When Sc4Au4Cu3Ag [I4mm] is calculated with r²SCAN+SOC, the cell volume per atom is 17.0 Å³/atom.
As measured, HInO2 (Pmn21) has a volume of 9.80 Å³/atom (diffraction). When HInO2 [R3m] is calculated with PBEsol+D3(BJ) (remark: doubtful), the cell volume per atom is 10.9 Å³/atom.
When TaNb2Rh3 [P4/mmm] is calculated with HSE06 hybrid DFT, the cell volume per atom is 15.4 Å³/atom.
When Fe2Pd3Ni [C2/m] is calculated with PET-OMat-S (machine-learned potential), the cell volume per atom is 12.9 Å³/atom.
We ran DFT (PBEsol) on YNi3Zn2 [P6/mmm] and found that its cell volume per atom is 14.1 Å³/atom.
In the lab, unstrained Ga2Se2Te (I41md) shows a volume of 28.26 Å³/atom (diffraction). When Ga2Se2Te [I41md] ((100) biaxial strain, ε = +1.5%) is calculated with PET-OMat-S (machine-learned potential), the cell volume per atom is 31.0 Å³/atom.
We ran HSE06 hybrid DFT on LaRh2Zn3 [P6/mmm] (+2% strain applied along the [1-100] axis) and found that its cell volume per atom is 17.8 Å³/atom.
We ran DFT-LDA on CdSnSb2 [I-42d] ((100) biaxial strain, ε = +2.4%) and found that its cell volume per atom is 33.8 Å³/atom.
When TiTaCr4 [F-43m] (+1% biaxial strain in the (110) plane) is calculated with SCAN+rVV10, the cell volume per atom is 13.3 Å³/atom.
When tungsten sesquioxide (W2O3) [R-3c] is calculated with HSE06 hybrid DFT, the cell volume per atom is 10.4 Å³/atom.
When TlGaSSe [P63mc] is calculated with SCAN+rVV10, the cell volume per atom is 25.6 Å³/atom.
We ran r2SCAN meta-GGA on Ba2HgO3 [R-3m] and found that its cell volume per atom is 22.7 Å³/atom.
When B2ClBr5 [Pm] (2 GPa) is calculated with PET-MAD-S 1.6+D3(BJ) (machine-learned potential), the cell volume per atom is 25.1 Å³/atom.
When Sc2AuIn [P4/mmm] (0.5 GPa) is calculated with DFT (PBEsol), the cell volume per atom is 20.2 Å³/atom.
When MoAlN2 [I41/amd] is calculated with DFT (PBEsol), the cell volume per atom is 9.2 Å³/atom.
We ran WC on MgAgZn [P-6m2] and found that its cell volume per atom is 17.0 Å³/atom.
When ZnSn2 [Fm-3m] is calculated with PET-OMat-S (machine-learned potential), the cell volume per atom is 25.8 Å³/atom.
When V3Mo5 [P4/mmm] is calculated with PET-OMat-S (machine-learned potential), the cell volume per atom is 14.8 Å³/atom.
We ran rVV10 on SnPtS2Te2 [P2/m] (remark: doubtful: it relaxed to a cell whose proportions differ from the given one's by over 8%) and found that its cell volume per atom is 26.0 Å³/atom.
When Li2BaCaAs2 [P-3m1] is calculated with r²SCAN+SOC, the cell volume per atom is 23.6 Å³/atom.
When Be2Cl3I [Cm] is calculated with r²SCAN+D3(BJ), the cell volume per atom is 26.2 Å³/atom.
When BaMgAgBi [F-43m] is calculated with TM, the cell volume per atom is 28.7 Å³/atom.
When KLiNb2O6 [R3] is calculated with MS2, the cell volume per atom is 12.7 Å³/atom.
We ran r2SCAN meta-GGA on MgBe2P2 [P-3m1] and found that its cell volume per atom is 14.2 Å³/atom.